First-principles data

In experiments on HgTe (F-43m) at ambient pressure, the longitudinal speed of sound is 2.76 km/s (298 K) and the Debye temperature is 147.5 K (calorimetric, limit T to 0 K).
Q: What does GGA-PBEsol give for zinc-blende HgTe (at p = 8 GPa)?
A: The longitudinal speed of sound in a polycrystal is 3.216 km/s, the transverse speed of sound in a polycrystal is 0.983 km/s and the elastic Debye temperature is 106.8 K.

Task: estimate the PET-OMAD-S (machine-learned potential) result for GeC7 (P-43m).
Answer: longitudinal speed of sound in a polycrystal 12.54 km/s, transverse speed of sound in a polycrystal 8.079 km/s and elastic Debye temperature 1376 K

Task: estimate the PET-OMAD-S (machine-learned potential) result for LiPtIn2 (Fm-3m).
Answer: longitudinal speed of sound in a polycrystal 3.553 km/s, transverse speed of sound in a polycrystal 1.630 km/s and elastic Debye temperature 211.6 K

Task: estimate the PET-MAD-S 1.6 (machine-learned potential) result for WPtGe2 (Fm-3m).
Answer: longitudinal speed of sound in a polycrystal 4.570 km/s, transverse speed of sound in a polycrystal 2.206 km/s and elastic Debye temperature 299.1 K

Q: What does GGA-PBEsol give for Ti2VB6 (R-3m)?
A: The longitudinal speed of sound in a polycrystal is 11.39 km/s, the transverse speed of sound in a polycrystal is 7.364 km/s and the elastic Debye temperature is 1197 K.

Task: estimate the GGA-PBEsol result for Sr3CaS4 (Pm-3m).
Answer: longitudinal speed of sound in a polycrystal 5.443 km/s, transverse speed of sound in a polycrystal 3.215 km/s and elastic Debye temperature 359.4 K

In the lab, Pd (Fm-3m) shows a longitudinal speed of sound of 4540 m/s (fcc, 293 K), a transverse speed of sound of 1900 m/s, or 1.9 km/s (fcc) and a Debye temperature of 274 K (compiled low-temperature limit).
Q: What does EAM (force field) give for Pd (Fm-3m)?
A: The longitudinal speed of sound in a polycrystal is 4.659 km/s, the transverse speed of sound in a polycrystal is 2.028 km/s and the elastic Debye temperature is 278.2 K.

Q: What does GGA-PBE give for CuAg3I4 (P-43m)?
A: The longitudinal speed of sound in a polycrystal is 2.676 km/s, the transverse speed of sound in a polycrystal is 1.181 km/s and the elastic Debye temperature is 122.0 K.